Calculated properties

At the DFT-HSE06 level, SiGeO4 (I-4) shows a calculated E<sub>g</sub> of 6.8 eV. At the HSE06+D3(BJ) level, As<sub>2</sub>S<sub>7</sub> (P-1, no. 2) shows a calculated E<sub>g</sub> of 2.0 eV. Experiment gives BaS (NaCl structure, Fm-3m) a band gap of 3.81 eV (2 K, indirect, X-Gamma). At the SCAN0 level, BaS (P63/mmc) shows a calculated E<sub>g</sub> of 3.7 eV. In the lab, unstrained In0.75Ga0.25As (alloy, F-43m) shows a band gap of 0.57 eV (13 K, photoluminescence). At the DFT-r2SCAN level, ordered In<sub>0.75</sub>Ga<sub>0.25</sub>As (I4/mmm, no. 139) (biaxially strained by -1.6% in the (001) plane) shows a calculated E<sub>g</sub> of 0.0 eV. According to DFT-HSE06, HfTiSi2O8 (I-4m2) has a calculated E<sub>g</sub> of 4.3 eV. According to DFT-HSE06, Ta<sub>2</sub>TiSi<sub>2</sub>C<sub>5</sub> (P3m1, no. 156) (P3m1 ordering, 30% unlike pairs) has a calculated E<sub>g</sub> of 0.0 eV. According to DD-r2SCANH, Mg<sub>2</sub>Ta<sub>2</sub>O<sub>7</sub> (C2/m, no. 12) has a calculated E<sub>g</sub> of 6.8 eV. At the SCAN+rVV10 level, SnSb<sub>3</sub> (R-3m, no. 166) shows a calculated E<sub>g</sub> of 0.0 eV. According to WC, Sn<sub>3</sub>Se<sub>4</sub> (C2/m, no. 12) (biaxially strained by -1% in the (001) plane) has a calculated E<sub>g</sub> of 0.0 eV. According to r2SCAN+rVV10, AlBiS (C2/m, no. 12) (lattice parameters set to InBiS values) has a calculated E<sub>g</sub> of 1.1 eV. According to DFT-HSE06, Ga<sub>3</sub>Ge<sub>2</sub> (R-3m, no. 166) (lattice parameters set to Ga<sub>3</sub>Sn<sub>2</sub> values) has a calculated E<sub>g</sub> of 0.0 eV. At the GW (G0W0 from HSE06) level, ordered PtGeTe<sub>0.5</sub>Se<sub>0.5</sub> (P2<sub>1</sub>, no. 4) (+2% uniaxial strain parallel to [010]) shows a calculated E<sub>g</sub> of 0.8 eV. At the B3PW91 level, SiS2 (P42/nmc) (on the lattice of GeS2) shows a calculated E<sub>g</sub> of 3.0 eV. At the DFT-r2SCAN level, Gd<sub>2</sub>CN<sub>2</sub>O<sub>2</sub> (P-3m1, no. 164) shows a calculated E<sub>g</sub> of 3.9 eV. According to v2-sregTM, NbMoW<sub>2</sub>Ru<sub>4</sub>Co<sub>8</sub> (I4mm, no. 107) (under an applied pressure of 2.5 GPa) has a calculated E<sub>g</sub> of 0.0 eV. At the MGGAC level, C2H6Cl2SO (P21) (at 2 GPa) shows a calculated E<sub>g</sub> of 3.0 eV. At the DFT-PBEsol level, Ni<sub>2</sub>Cu (P-3m1, no. 164) (biaxially strained by -0.75% in the (0001) plane) shows a calculated E<sub>g</sub> of 0.0 eV. At the DFT-HSE06 level, HgZnSe2 (P63mc) shows a calculated E<sub>g</sub> of 0.5 eV. According to mBEEF, CsBi2NbSe6 (C2/m) has a calculated E<sub>g</sub> of 0.9 eV. Experiment gives N2 (Pa-3) an optical gap of 8.5 eV (film, 6 K, VUV absorption). According to HSE06+D3, gamma-N (under an applied pressure of 4 GPa) has a calculated E<sub>g</sub> of 8.0 eV. At the HSE06+D3 level, CGa<sub>4</sub>Br<sub>6</sub>O (R3m, no. 160) (under an applied pressure of 1 GPa) shows a calculated E<sub>g</sub> of 3.0 eV. At the mBEEF level, Zr2InN (P63/mmc) (+1.6% biaxial strain in the (0001) plane) shows a calculated E<sub>g</sub> of 0.0 eV. At the DFT (LDA) level, SOBr<sub>2</sub> (P2<sub>1</sub>/c, no. 14) (under an applied pressure of 1 GPa) shows a calculated E<sub>g</sub> of 2.1 eV. According to GW (G0W0 from r2SCAN), BeZnSeTe (R3m) has a calculated E<sub>g</sub> of 2.9 eV.